Simulation summary

NbTaLiKO$_6$ in R3 by SevenNet-l3i5+D3(BJ) (machine-learned potential) (remark: without LO-TO splitting) => highest zone-center phonon 770 cm-1
FeCo in P$\bar{6}$m2, -1% uniaxial deformation along [0001] by PET-OMAD-S (machine-learned potential) => volume 9.8 Å³/atom [expt.: unstrained FeCo (Pm-3m): volume = 11.66 Å³/atom (diffraction)]
Nb$_3$Ta$_2$N$_5$ in P$\bar{6}$m2, +2.4% (0001) biaxial strain by GGA-PBEsol => strain normal to the (0001) plane -0.829 %
Nb$_2$TiCN$_2$ in I4mm, sheared by +4.5% between the [001] and [100] axes by PET-OMat-S (machine-learned potential) => energy relative to the unstrained cell 7.644 meV/atom, shear stress 5.053 GPa
Ge$_2$SSe, nanosheet, isotropic in-plane strain of +1% by HSE06@PBE => ionization potential 4.71 eV
L12 Cu3Ag in Pm-3m, -1% biaxial strain in the (001) plane by EAM (force field) => volume 13.2 Å³/atom
ZnCdS$_2$ in P3m1 by GGA-PBE => electron effective mass 0.14 m_e
In2PAs in R-3m by GGA-PBEsol => resistivity times mean free path, ρλ (mean over directions) 9.733 10⁻¹⁶ Ω m², resistivity times mean free path, ρλ (in the basal plane) 9.863 10⁻¹⁶ Ω m², resistivity times mean free path, ρλ (along c) 9.485 10⁻¹⁶ Ω m², Poisson's ratio (Hill average) 0.318, longitudinal speed of sound in a polycrystal 4.309 km/s, transverse speed of sound in a polycrystal 2.227 km/s
GeTi3O8 in R3m, +2.4% biaxial strain in the (0001) plane by LDA (remark: doubtful) => hole mass (harmonic mean over directions) 1.552 m_e
HgSiNP in P3m1 by r2SCAN+rVV10 => volume 17.1 Å³/atom
ZnCoO$_2$ in P3m1, -0.75% (0001) biaxial strain by LDA+U (remark: not the ground state) => calculated band gap 0.81 eV
AlCu$_2$ScO$_4$ in P$\bar{3}$m1 by LDA => static dielectric constant 11.2
Pd$_2$PtTiSi$_4$ in Pm, P = 10 GPa by LDA => lattice constant a 5.733 Å, lattice constant b 2.966 Å, lattice constant c 6.417 Å, density 8.646 g/cm³, mean distance to the nearest neighbour 2.445 Å, mean distance from the Pd site to its 12 nearest neighbours 2.709 Å
SnAu$_4$SiSb$_4$ in Amm2 by MACE-MPA-0 (machine-learned potential) (remark: doubtful: it relaxed to a cell whose proportions differ from the given one's by over 8%) => lowest optical phonon at the zone centre (negative if imaginary) 16.31 cm⁻¹
Sn2Ge7Pb3 in P3m1 by MACE-MPA-0 (machine-learned potential) => formation energy 0.17 eV/atom
B$_5$As$_2$Sb$_3$ in R3m by PET-OMat-S (machine-learned potential) => elastic constant C44 82.30 GPa, Poisson's ratio (Hill average) 0.173, Vickers hardness (empirical estimate) 13.40 GPa, longitudinal speed of sound in a polycrystal 6.288 km/s, transverse speed of sound in a polycrystal 3.954 km/s, elastic Debye temperature 507.5 K